When LaInO3 in Imma is calculated with r2SCAN, the Pugh's ductility index (B/G) is 2.75, the speed of longitudinal sound waves is 5.64 km/s, the transverse sound velocity is 2.79 km/s, the average sound velocity is 3.13 km/s, the characteristic Debye temperature Θ is 386 K and the κ_min is 1.1 W/mK.

When BaTi3Bi4 in Fmmm is calculated with r²SCAN+rVV10, the mean atomic volume is 26 Å^3/atom.

We ran r²SCAN+U on Tl-2212 (Tl2Ba2CaCu2O8) and found that its mean atomic volume is 15 Å^3/atom. When it is measured, the volume is 14.52 Å³/atom (diffraction).

We ran r2SCAN on YSc3Pd4 in P4/mmm (remark: metallic, and in good metals electrons carry most of the heat) and found that its κe (Wiedemann–Franz, 300 K) is 53 W/mK, its Pugh's ductility index (B/G) is 3.13, its speed of longitudinal sound waves is 4.75 km/s, its transverse sound velocity is 2.25 km/s, its average sound velocity is 2.53 km/s, its characteristic Debye temperature Θ is 284 K and its κ_min is 0.73 W/mK.

When Ir7Sn4B3 in P6_3/m is calculated with r2SCAN (remark: metallic, and in good metals electrons carry most of the heat), the Pugh's ductility index (B/G) is 2.54, the speed of longitudinal sound waves is 4.75 km/s, the transverse sound velocity is 2.41 km/s, the average sound velocity is 2.71 km/s, the characteristic Debye temperature Θ is 326 K and the κ_min is 0.87 W/mK.

When Sr4LaTe5 in I4/mmm is calculated with r²SCAN+rVV10, the calculated band gap Eg is 0.0 eV.

When Mg4Pt2Au in R-3m is calculated with r2SCAN, the density of states at the Fermi level is 0.36 per eV per atom.

We ran GW (G0W0 from r²SCAN) on Sr3MoO6 in P2_1/c and found that its calculated smallest direct gap is 4.35 eV, its quasiparticle weight at the valence band maximum is 0.73, its spectral weight of the quasiparticle peak at the CBM is 0.78, its bandgap calculated with spin–orbit coupling (SOC) is 4.18 eV and its calculated Eg^dir (with SOC) is 4.35 eV.

When C11H7ClFN3O in Cc is calculated with r²SCAN+rVV10, the calculated smallest direct gap is 2.51 eV.

When NaIF4 in I4/mcm is calculated with r2SCAN, the first-neighbor distance r(I–F) is 2.05 Å and the first-neighbor distance r(Na–F) is 2.51 Å.

We ran r2SCAN on ScAl2B28 in P1 and found that its Pugh's ductility index (B/G) is 0.98, its speed of longitudinal sound waves is 12.9 km/s, its transverse sound velocity is 8.50 km/s, its average sound velocity is 9.31 km/s, its characteristic Debye temperature Θ is 1393 K and its κ_min is 4.2 W/mK.

When SrBiFeO4 in P2_1/m is calculated with HSE06, the maximum magnitude of the atomic-sphere moment μ(Fe) is 3.73 μB and the maximum magnitude of the atomic-sphere moment μ(O) is 0.23 μB.